formula  space group  case  method  calculated Eg [eV]  observed
NaCrF6  Fm-3m  (001) surface, 4.1 Å film  PBEsol+DMFT  0.00  -
AgCu₂GaTe₄  Amm2  -  hybrid DFT (HSE06)  0.00  -
In₂LaPd  -  (001)-cut slab, around 11 angstroms thick, outermost indium swapped out for tin  v2-sregTM  0.00  -
BCoNi  Fdd2  -  HSEsol  0.00  -
I₂PdSe₆  P1̄  two-dimensional (2D) nanosheet, 2L  HSE06+D3  1.93  -
HfTi3Pd2  P4mm  -  DFT-PBEsol  0.00  -
Ti5Rh4Pt  P4/mmm  -  r²SCAN+D3(BJ)  0.00  -
Pt₃Sc₂Sn(101̄0) surface  P3̄m1  8.0 Å slab  DFT-PBEsol  0.00  -
Hg₅Se₂Te₃(100) surface  I4̄m2  9.0 Å slab  PBEsol+D3(BJ)  0.85  -
barium titanium selenide(112̄0) surface  P3m1  9.0 Å slab  MS2  0.99  bulk BaTiSe3 (P31c): band gap = 0.2 eV (lowest absorption edge in polarised infrared transmission)
Ba₃RaTe₄  Pm3̄m  -  HSEsol+SOC  1.89  -
Hf₂MgZr  P4mm  -  r²SCAN+SOC  0.00  -
CdZn4S2Te3  Cm  (010) surface, 6.2 Å film  hybrid DFT (HSE06)  2.78  -
AlAs₂In₃Sb₂(112̄0) surface  P3m1  4.4 Å slab  HISS+SOC  2.25  -
Ta₃Te₄(0001) surface  P6₃/m  8.9 Å slab  HISS  0.00  -
BaMgSi  Pnma  -  evGW@r²SCAN  0.32  -